BaMg4SiAs2 (#123)
functional: HSE06 hybrid DFT
calculated band gap: 0.84 eV

Li2CO3 (Cmc21)
functional: r2SCAN0
calculated band gap: 8.87 eV
observed: Li2CO3 (C2/c): optical gap = 7.5 eV (roughly, between 7.1 and 7.6 eV by the onset's assumed shape, at 295 K, by reflection electron energy loss spectroscopy)

zinc-blende AlAs (F-43m)
functional: DD-r2SCANH with spin-orbit coupling
calculated band gap: 2.25 eV
observed: band gap = 2.16 eV (298 K)

NdNbO4 (#36)
functional: r2SCAN+rVV10
remark: 4f levels left out
calculated band gap: 3.46 eV

Cs2TlLuF6 (#14)
functional: HSE06 hybrid DFT
calculated band gap: 6.29 eV

NaBH4 (#146)
functional: HSE06 hybrid DFT
calculated band gap: 7.85 eV

Ti3Ta2S6 (R-3m)
functional: r2SCAN+D3
calculated band gap: 0.00 eV

LiH2PO4 (#5)
functional: HSE06 hybrid DFT
calculated band gap: 7.51 eV

SrPbP2Se6 (#7)
functional: HSE06 hybrid DFT
calculated band gap: 2.66 eV

LaNb3O6 (#189)
functional: r2SCAN meta-GGA
calculated band gap: 1.53 eV

K2SiS3 (#12)
functional: HSE06 hybrid DFT
calculated band gap: 3.78 eV

Ag2SnTe2 (#129)
functional: HSEsol
calculated band gap: 0.00 eV

W2CoB2 (Immm)
functional: DFT (PBE)
calculated band gap: 0.00 eV

ScCoSi2 (Pnma)
functional: DFT (PBE)
calculated band gap: 0.00 eV

NaBa2AsTe (#129)
functional: HSE06 hybrid DFT
calculated band gap: 1.02 eV

CaBi2Cl2 (R-3m)
functional: HSE06 hybrid DFT
calculated band gap: 1.01 eV

HgIBr (#8)
functional: HSE06 hybrid DFT
calculated band gap: 2.98 eV
observed: HgIBr (alloy, Cmc21): band gap = 2.7 eV (approximate absorption edge from UV-vis diffuse reflectance)

BaRuZnSb2 (#129)
functional: r2SCAN meta-GGA
calculated band gap: 0.00 eV

PbThO4 (#88)
functional: HSE06 hybrid DFT
calculated band gap: 3.02 eV

TaMnCo2 (P3m1)
functional: r2SCAN meta-GGA
calculated band gap: 0.00 eV

Hg2PuF8 (#5)
functional: HSE06 hybrid DFT
calculated band gap: 3.69 eV

Ni2Al2O5 (#12)
functional: r2SCAN+U
calculated band gap: 3.56 eV

inverse Heusler Mn2CoSb
functional: r2SCAN meta-GGA
calculated band gap: 0.00 eV

K2VO(O2)2F (#62)
functional: r2SCAN meta-GGA
calculated band gap: 3.00 eV